Compound & Symmetry & Case & Functional & Remark & Result & measured \\
\hline
Sc$_4$Ag$_2$MgAl & No. 166 & - & hybrid DFT (HSE06) & - & calculated band gap 0.0 eV & - \\
BaFe$_4$O$_7$ & No. 176 & uniaxial strain ∥ [1$\bar{1}$00]: +2.25% & DFT (r2SCAN) & not the ground state & volume 14 Å³ per atom & unstrained BaFe4O7 (P63/m): volume 13.27 Å³/atom (diffraction) \\
ScV$_2$ & No. 191 & - & optPBE-vdW & - & density of states within about 0.2 eV of the Fermi level 1.026 states/eV per atom; mean Fermi velocity 2.685 10⁵ m/s & - \\
Ta$_2$Co$_3$Cu & No. 166 & - & hybrid DFT (HSE06) & without LO-TO splitting & highest zone-center phonon 418 cm⁻¹ & - \\